DFT results

| crystal | symmetry | case | functional | remark | result | measured |
|---|---|---|---|---|---|---|
| BeAlAsTe | R3m, rhombohedral | - | r2SCAN | - | mean atomic volume 23 Å³/atom | - |
| cobalt nickel silicide CoNi2Si6 | P-3m1, trigonal | (10-12) face, no spin | r2SCAN | - | surface energy γ 1.5 J m⁻² | - |
| LiTiPtTl | F-43m | - | r²SCAN+rVV10 | - | mean atomic volume 16 Å³/atom | - |
| Ba4CaTiNb2O12 | R-3m, rhombohedral | - | r2SCAN | - | bulk modulus 137 GPa | - |
| Bi2Hg2TaO4F4 | P21/c, monoclinic | - | r²SCAN+rVV10 | - | formation energy -2.1 eV/atom | - |
| actinium titanium oxide Ac2Ti2O7 | Imma, orthorhombic | - | HSE06 | - | computed direct gap E_g^dir 4.17 eV | - |
| sodium gallium tin phosphide NaGa3SnP4 | P3m1, trigonal | - | HSE06 | - | computed direct gap E_g^dir 1.78 eV | - |
| YOsBeB | Pna21 | temperature: 300, mass of: Os, mass: 101.1 | Boltzmann equation in r²SCAN, with Os's mass set to 101.1 | - | wave-like tunneling fraction of the lattice thermal conductivity at 300 K from the Boltzmann transport equation in r2SCAN with the mass of one element altered 0.56 %; 4-phonon to total scattering rate ratio τ_4ph⁻¹/τ_tot⁻¹ for heat-carrying modes with one element's mass rescaled (phonon BTE, r2SCAN, 300 K) 6.9 %; mean free path Λ_50 at which the normalized cumulative κ_lat reaches 0.5 (r²SCAN BTE, one element's mass modified, T = 300 K) 85.5 nm; r2SCAN phonon thermal conductivity in the a direction at 300 K from Boltzmann transport theory with one element's mass artificially altered 24.44 W m⁻¹ K⁻¹; r2SCAN lattice thermal conductivity κ_lat in the b direction at 300 K from the Boltzmann transport equation with one element's mass altered 21.42 W m⁻¹ K⁻¹; c-axis lattice thermal conductivity at 300 K from the Boltzmann transport equation in r2SCAN with the atomic mass of one element altered 22.93 W m⁻¹ K⁻¹ | - |
| BeSeO4 | C2221, orthorhombic | - | r²SCAN+rVV10 | - | density 3.53 g/cm3; ΔE vs. competing phases 6 meV/atom; atomization energy per atom 4.46 eV/atom | - |
| Sr7LaTa6V2O24 | R3, rhombohedral | - | r2SCAN | - | bulk modulus 170 GPa | - |
| magnesium aluminum sulfide MgAl2S4 | R-3m, rhombohedral | - | r²SCAN+rVV10 | - | mean atomic volume 21 Å³/atom | MgAl2S4 (Pnma): volume 19.10 Å³/atom (diffraction) |
| ScSbO4 | P21/c, monoclinic | - | r2SCAN | - | r²SCAN fraction of the positive part of CTE(300 K) compensated by modes with γ_i < 0 8 %; orientationally averaged coefficient of linear thermal expansion α_L at 300 K from fully quasiharmonic r²SCAN calculations 4.0 ppm/°C | - |
| erbium gallium silicide Er15Ga2Si14 | Pmma, orthorhombic | - | r²SCAN+rVV10 | - | bulk modulus 100 GPa | - |
| KSrBi intermetallic | Pnma, orthorhombic | - | r²SCAN, Reuss's bound at 300 K | - | B_R (300 K, r2SCAN) 17.4 GPa | - |
| thulium sulfide TmS | Fm-3m, cubic | - | r2SCAN | 4f moments left out | total magnetic moment per atom 0.0 μ_B/atom | - |
| Y4TaN5 | C2/m | (101) surface | r2SCAN | - | WF 1.6 eV | - |